PtPd<sub>2</sub>In<sub>3</sub> [No. 123] by DFT (PBEsol) → resistivity–mean free path product in the basal plane 9.220 10⁻¹⁶ Ω m², ρλ along the c-axis 10.93 10⁻¹⁶ Ω m², ν<sub>H</sub> 0.404, longitudinal sound velocity v<sub>l</sub> (polycrystalline) 3.906 km/s, transverse wave speed c<sub>T</sub> in a polycrystalline solid 1.567 km/s, Debye temperature from elastic wave velocities 204.6 K
ScGaAl<sub>2</sub>N<sub>4</sub> [No. 65], -1% biaxial strain parallel to (100) by r2SCAN meta-GGA → calculated lowest direct bandgap 2.732 eV
Cs<sub>2</sub>PtP<sub>2</sub> [No. 63] by PET-OMAD-S (machine-learned potential) → G<sub>Hill</sub> 10.06 GPa, VRH-averaged elastic modulus E 25.73 GPa, ν<sub>H</sub> 0.279, longitudinal sound velocity v<sub>l</sub> (polycrystalline) 2.414 km/s, transverse wave speed c<sub>T</sub> in a polycrystalline solid 1.336 km/s, Debye temperature from elastic wave velocities 141.3 K
Zn6TaV3O16 [Cm] by r2SCAN meta-GGA → calculated electronic band gap 3.21 eV
TaIr<sub>3</sub>Al<sub>2</sub> [No. 123] by SevenNet-0 (machine-learned potential) → G<sub>Hill</sub> 51.68 GPa, VRH-averaged elastic modulus E 145.1 GPa, C<sub>11</sub> 344.3 GPa, C<sub>12</sub> 226.4 GPa, C<sub>13</sub> 236.3 GPa, C<sub>33</sub> 247.2 GPa
rutile TiO2 [P42/mnm] by HISS (remark: without LO-TO splitting) → highest-frequency Γ mode without LO–TO splitting 858 cm^-1 [measured: highest zone-centre phonon = 826 cm⁻¹ (rutile, Raman)]
Cs<sub>2</sub>AgBiBr<sub>6</sub> (cesium silver bismuth bromide) [No. 225], +1.5% biaxial strain parallel to (001) by HSE06 hybrid DFT → V/N 37.8 Å3/atom
Ge3Si [P-4m2] by DFT (PBEsol) (remark: without LO-TO splitting) → highest-frequency Γ mode without LO–TO splitting 395 cm^-1
NaLiCdO2 [P3m1], -1.5% biaxial strain in the (11-20) plane by r2SCAN meta-GGA → V/N 12.1 Å3/atom
Cd5S2Te3 [I-4m2] by r2SCAN meta-GGA → ρ 5.413 g/cm³, nearest-neighbor distance averaged over all atoms 2.701 Å, length of lattice vector a 4.482 Å, lattice constant c 30.82 Å, average distance from the Cd site to its 4 nearest neighbors 2.725 Å
In<sub>2</sub>GaN<sub>3</sub> [No. 164], at p = 5 GPa by DFT (PBEsol) (remark: without LO-TO splitting) → highest-frequency Γ mode without LO–TO splitting 579 cm^-1
Zr2PbAsTe2 [P-4m2] by rVV10 → formation energy -0.57 eV atom⁻¹